First-principles data

LuIrAl (P-62m) (-2.4% biaxial strain in the (0001) plane) was studied in GGA-PBEsol, where its density of states within about 0.2 eV of the Fermi energy equals 0.732 states/eV per atom, its ΔE vs. the undeformed cell equals 5.583 meV/atom and its average in-plane normal stress (+ tensile, − compressive) equals -2.030 GPa. Within rev-vdW-DF2, In₂Te₃ (Cmc2₁, orthorhombic) (biaxial ε_∥ = +1%, (001) plane) is found to have a ΔE vs. the undeformed cell of 1.103 meV/atom and an average in-plane normal stress (+ tensile, − compressive) of 0.512 GPa. Within HSE, Si (Ia-3, cubic) (+1.2% uniaxial strain parallel to [001]) is found to have a volume of 18.2 Å³ per atom. Experiment gives unstrained Si (Ia-3) a volume of 18.26 Å³/atom (diffraction). Within GGA-PBEsol, Hf₉Pd₁₁ (I4/m, tetragonal) (in the unit cell of Hf₉Ni₁₁) is found to have a calculated band gap of 0.00 eV. C₈H₂₀Cu₂I₂N₄S₄ (P-1, triclinic) was studied in r2SCAN+D3(BJ), where its volume equals 12.1 Å³ per atom. Experimentally, C8H20Cu2I2N4S4 (P-1) has a volume of 12.75 Å³/atom (296 K, diffraction). Cu3AgPb2Te6 (P1) (-1.5% uniaxial strain along [001]) was studied in r²SCAN, where its volume equals 30.8 Å³ per atom. Within GGA-PBEsol, SmSeF (P4/nmm, tetragonal) (in the unit cell of SmSF) is found to have a density of states within about 0.2 eV of the Fermi energy of 2.996 states/eV per atom, a spin polarization around the Fermi energy of 95.17 % and a largest atomic spin magnetic moment of 5.150 Bohr magnetons. Within r²SCAN, TiAgGa (P63/mmc) (+0.5% biaxial strain in the (0001) plane) (remark: doubtful) is found to have a ΔE vs. the undeformed cell of 0.657 meV/atom.